Computed values

B4 Ti1 W1 (space group Immm, #71) / r²SCAN / V/N 8.6 Å³/atom
C5 Nb2 Ti1 W2 (space group R-3m, #166) / r²SCAN / ΔEf -0.46 eV per atom
orthorhombic zinc silicon nitride / r²SCAN / bulk modulus 214 GPa
Au15 Cu30 Rb14 (space group P4/mmm, #123) / r²SCAN / density 7.57 g cm⁻³ / energy above the convex hull of competing phases 60 meV atom⁻¹ / cohesion energy 3.13 eV per atom / density of states at the Fermi energy 0.16 per eV per atom
ordered Sn0.5Ge0.5Te0.5Se0.5 (space group R3m, #160) / r²SCAN+rVV10 / ΔEf -0.23 eV per atom
Ba1 Ge2 Pt3 (space group P6/mmm, #191) / a learned potential, harmonic, on a structure that the potential relaxed and DFT didn't / wavenumber of the lowest-lying q = 0 optical phonon computed with an ML potential (negative for an unstable mode) 27 cm-1 / maximum phonon frequency at Γ from a machine-learned interatomic potential (no NAC) 213 cm-1 / lowest cell-doubling zone-boundary phonon frequency (MLIP, imaginary modes shown as negative) 29 cm-1 / most negative phonon frequency (MLIP, 0 if no imaginary modes) 0 cm-1 / phonon ω_max (MLIP) 233 cm-1 / average phonon frequency from a machine-learning interatomic potential 112 cm-1
Ag2ZnSiTe4 (space group I-4), temperature: 300 / r²SCAN / lattice contribution to the c-axis thermal conductivity at 300 K from Boltzmann transport theory at the r2SCAN level 1.22 W/(m K)
Cr2 F8 Pd1 (space group P-1, #2) / r²SCAN+U / ΔEf -2.57 eV per atom
As1 Bi1 La2 O12 V2 (space group C2/c, #15) / r²SCAN / bulk modulus 118 GPa
zinc tin antimonide (space group R32, #155) / HSE / calculated Eg 0.00 eV [experiment: ZnSnSb2 (chalcopyrite, I-42d): band gap = 0.4 eV (298 K)]
Be4 Mn1 (space group R-3m, #166) / r²SCAN / ΔEf -0.01 eV per atom
Mg3 Ru4 Th1 (space group R-3m, #166) / r²SCAN / V/N 16.4 Å³/atom
zinc-blende boron phosphide / HSE / calculated Eg^dir 4.34 eV [experiment: BP (F-43m): smallest direct gap = 4.25 eV (film, photo- and electroreflectance)]
manganese selenide(10-10) surface (space group P6_3/mmc, #194) / r²SCAN / γ_surf 0.51 J/m²
MgNiO2 (space group P4/mmm), temperature: 300, grain: 20 / Boltzmann equation in r²SCAN+U (remark: without scattering by spins) / directionally averaged κL at 300 K (BTE, r2SCAN+U) 45.50 W/(m K) / lowest directional κL at 300 K (r2SCAN+U, phonon BTE) 42.72 W/(m K) / ratio of maximum to minimum directional lattice thermal conductivity at 300 K from the Boltzmann transport equation with r2SCAN+U 1.10 / κl,avg at T = 300 K and grain size d = 20 nm from r²SCAN+U 11.4 W/(m K)
F6 In3 Tb1 (space group R3, #146) / r²SCAN / rigidity modulus 4 GPa / modulus of elasticity 9 GPa